Q: What does G0W0@r2SCAN + r2SCAN relaxation energies give for a Ti interstitial defect (Tiᵢ) in triclinic HZO (HfZrO₄) (P1̄) (chemically ordered alloy) (remark: a lower state may be missing; less sure for a partly filled d or f shell; the host's gap may be too narrow; not converged with the cell's size; not checked against measurements)?
A: The (+3/+2) defect level above the top of the valence band is 3.19 eV and the (+2/+1) defect level above the top of the valence band is 4.13 eV.

Q: What does optB88-vdW//rev-vdW-DF2 give for the (111) surface of IrSi (Pnma) (outer planes as cut: Ir/Si2/Ir/Si at depths of 0.0/0.1/0.2/0.5 Å, axes: 5.6 × 3.3 × 6.3 Å) (remark: not checked against measurements)?
A: The work function Φ is 5.07 eV.
Experimentally, IrSi (Pnma) has a work function of 5.08 eV (photoemission in UHV).

Q: What does HSE06-D3(BJ)//r2SCAN+rVV10 give for the reaction GeH4(g) → GeH3* + H* (dissociative adsorption; GeH3 goes to the Si atom and H to the As atom) at the two atoms of one dimer (bare Si and bare As) on clean Si(001) 2×1 (cell cross-section 2.36 nm² parallel to the surface) (remark: r2SCAN+rVV10 missed its lab check on barriers; a lower path may exist; its electronic state is in doubt)?
A: The ΔE‡ (from the adsorbed state) is 0.80 eV, the relative energy of the transition state (zero = separated reactants) is 0.71 eV and the overall energy barrier (largest rise from any state to a later one) is 0.80 eV.

Task: estimate the scalar-relativistic LDA result for an isolated neutral Cd–Cs atom pair (lowest state identified, atoms colliding head-on, vs. initial relative kinetic energy) (remark: not checked against measurements).
Answer: r_min at 1000 eV 0.732 angstrom and r_min at 3000 eV 0.529 angstrom

Task: estimate the optB88-vdW//rev-vdW-DF2 result for the reaction MoCp(CO)2(NO)* → MoCp(CO)2* + NO* on Mo(110) precovered with 4.6 H per nm² (1.75 nm² of surface per periodic cell) (remark: the same calculation in rev-vdW-DF2 missed its lab check on clean surfaces' barriers; only an estimate, as no saddle converged).
Answer: activation energy from the adsorbed reactant 0.67 eV, transition-state energy referenced to the vapor-phase reactant -5.22 eV and transition-state destabilization relative to the clean surface, both energies referenced to the gas (positive = less stable) 0.21 eV

Q: What does GGA-PBEsol give for the band of the O-H stretch of hydrogen-bonded OH bonded to Si (the lower in wavenumber of 2 such; one mode per cell) at the reacting site after the step O-H* + Hf(OMe)4 → O-Hf(OMe)3* + MeOH on hydroxylated (101) face of α-cristobalite SiO₂ with 4.9 OH nm⁻² present as single silanols (cell covering 1.6 square nanometres) (remark: not checked against measurements; the product may have lower forms)?
A: The IIR per cell (E ⊥ surface) is 230 km/mol.

Q: What does optB88-vdW on rev-vdW-DF2 geometries give for an ordered monolayer of the thiol C12H10S (R-SH → RS* + ½ H2, R = biphenyl-4-yl) on bare TiN(100) (3.2 molecules per nm², 2 per cell) (remark: not checked against measurements)?
A: The reaction energy per molecule relative to the uncoated surface and gas-phase molecules (negative = favorable) is -2.38 eV.

Q: What does DD-r2SCAN give for a vacancy of C next to a vacancy of Si in 4H-SiC (P63mc) (on the hexagonal site of Si and the quasi-cubic site of C, net spin 1 μB at charge +1 and 2 μB at charge 0) (remark: the spin is unsure; may be a broken-symmetry spin state)?
A: The (+1/0) defect level above the top of the valence band is 1.25 eV and the (+1/0) defect level below the bottom of the conduction band is 2.25 eV.

Q: What does r2SCAN ΔSCF on r2SCAN+rVV10 geometries give for a C atom (bonded to O and 3 C; one of 4 alike) of gaseous tetrakis(tert-butoxo)zirconium (Zr(OtBu)4) (one molecule in free space) (remark: its lab check passed, but lacked some of these elements)?
A: The C 1s photoelectron peak position on a vacuum-referenced binding-energy scale calibrated with one experimental line is 291.70 eV, the C 1s chemical shift referenced to the carbon atom bonded to 4 H in the free CH₄ molecule is 0.86 eV, the ΔBE_initial(C 1s) vs. C bonded to 4 H in CH₄(g) is 2.13 eV and the final-state term of ΔBE(C 1s) vs. gas-phase CH₄ (reference C bonded to 4 H) is -1.27 eV.

Q: What does transition-state theory on HSE06-D3(BJ)//r2SCAN+rVV10 give for the reaction Cl* + aniline → NHPh* + HCl on β-Si3N4(0001) with 6.0 Cl and 6.0 NH per nm² (1.50 nm² cell, gas at 10 Pa) (remark: not checked against measurements)?
A: The Ea for desorption of the gaseous product (Arrhenius, 250 °C) is 0.24 eV and the common logarithm of k_des in s⁻¹ for the volatile product at 250 °C is 12.0.

Q: What does r2SCAN ΔSCF give for the Mg–O complex (Mg(Zn)–Oᵢ) in monoclinic IGZO (InGaZnO₄) (P2/m) (Ga and Zn ordered in rows, charge +2, atom: O with 2 O at 1.46 to 1.51 Å, 1 In at 2.29 Å and 1 Mg at 2.39 Å, part of the defect) (remark: such values missed their lab check; less sure, as charge may have moved towards the hole)?
A: The O 1s BE shift referenced to the mean over O sites in the pristine host is 5.07 eV and the final-state contribution to the O 1s core-level shift relative to the average over O sites in the perfect crystal is -0.41 eV.

Task: estimate the r²SCAN result for a Ga atom (bonded to 4 O; 2.79 Å from the defect) at an O vacancy (charge 0; the missing O was bonded to 2 In, 1 Ga and 1 Zn; nearest metals In at 1.6 Å, In at 2.0 Å, Zn at 2.5 Å, Ga at 2.8 Å and Zn at 3.6 Å) in amorphous In-Ga-Zn oxide (In:Ga:Zn = 5:1:3) (remark: not checked against measurements; a learned potential made the glass; with the core hole its sign may differ).
Answer: initial-state Ga 1s core-level binding energy shift relative to the Ga average in the defect-free film 0.19 eV and initial-state ΔBE(Ga 1s) vs. the same atom without the defect 0.10 eV